Calculated properties

Mn2Cd2Sn [P-4] by GGA-PBE => cell length a 6.700 Å, c 9.300 Å
Zr4Mo5Fe3 [C2/m], -1% uniaxial strain along [010] by GGA-PBE => cell length a 9.205 Å, lattice constant b 5.166 Å, c 9.039 Å, density ρ 8.321 g cm⁻³, average nearest-neighbor distance 2.724 Å, minimum distance from Fe to its nearest neighbors 2.552 Å
FeCoSn2 [P6/mmm], +1.2% equibiaxial strain in (0001) by GGA-PBE => cell length a 5.349 Å, c 8.663 Å, density ρ 8.172 g cm⁻³, average nearest-neighbor distance 2.633 Å, minimum distance from Fe to its nearest neighbors 2.675 Å, distance from Fe to its farthest first-shell neighbor 2.717 Å
Sc2TiSiO7 [Cm], -1.2% biaxial strain in the (001) plane by GGA-PBE => cell length a 6.388 Å, lattice constant b 8.666 Å, c 5.056 Å, density ρ 3.365 g cm⁻³, average nearest-neighbor distance 1.786 Å, minimum distance from O to its nearest neighbors 1.629 Å
ScTaO4 [Cmmm], at 15 GPa by GGA-PBEsol => cell length a 6.519 Å, lattice constant b 6.641 Å, c 3.074 Å, density ρ 7.234 g cm⁻³, average nearest-neighbor distance 1.965 Å, average distance from the Sc site to its 6 nearest neighbors 2.042 Å
BaCaBi2Sb2 [Cm] by GGA-PBE => cell length a 10.33 Å, lattice constant b 4.322 Å, c 10.03 Å, density ρ 6.493 g cm⁻³, average nearest-neighbor distance 3.242 Å, lattice angle β of the conventional cell 106.7 °
Cd6S3Se2Te [P3m1], -0.75% equibiaxial strain in (0001) by GGA-PBE => cell length a 4.292 Å, c 21.38 Å, density ρ 5.143 g cm⁻³, average nearest-neighbor distance 2.609 Å, minimum distance from Se to its nearest neighbors 2.651 Å, distance from Se to its farthest first-shell neighbor 2.685 Å
Pd2PtCo3O6 [C2/m], pressure: 10 GPa by GGA-PBE => cell length a 11.93 Å, lattice constant b 2.806 Å, c 8.772 Å, density ρ 9.347 g cm⁻³, average nearest-neighbor distance 1.912 Å, minimum distance from Pt to its nearest neighbors 1.982 Å
MgZn4O5 [I-4m2], at 7.5 GPa by r²SCAN => cell length a 3.188 Å, c 22.26 Å, density ρ 5.370 g cm⁻³, average nearest-neighbor distance 1.941 Å, minimum distance from Zn to its nearest neighbors 1.947 Å, distance from Zn to its farthest first-shell neighbor 1.950 Å
LaRu2P2 [I4/mmm], -2.4% equibiaxial strain in (110) by r²SCAN => cell length a 4.000 Å, c 10.69 Å, density ρ 7.832 g cm⁻³, average nearest-neighbor distance 2.480 Å, minimum distance from Ru to its nearest neighbors 2.308 Å, distance from Ru to its farthest first-shell neighbor 2.308 Å [observed: unstrained LaRu2P2 (ThCr2Si2-type tetragonal, I4/mmm): a = 4.025, c = 10.662 Å (powder X-ray diffraction)]
silver diphosphide [P21/c], +1% equibiaxial strain in (001) by GGA-PBEsol => cell length a 6.201 Å, lattice constant b 5.070 Å, c 7.710 Å, density ρ 5.104 g cm⁻³, average nearest-neighbor distance 2.288 Å, minimum distance from Ag to its nearest neighbors 2.466 Å [observed: AgP2 (P21/c): a = 6.217, b = 5.059, c = 7.806 Å (on the paper's own axes); unstrained AgP2 (P21/c): density = 5.01 g/cm³]
SnHfO4 [Pnc2] by GGA-PBEsol => cell length a 5.208 Å, lattice constant b 4.860 Å, c 5.689 Å, density ρ 8.332 g cm⁻³, average nearest-neighbor distance 2.030 Å